C6H14I4N2O2Zn (P-1): calculated and measured properties

### Volume
| source | value | notes |
|---|---|---|
| r²SCAN+rVV10 | 14.07 Å³/atom | calculated |
| expt. | 14.78 Å³/atom | 293 K, diffraction |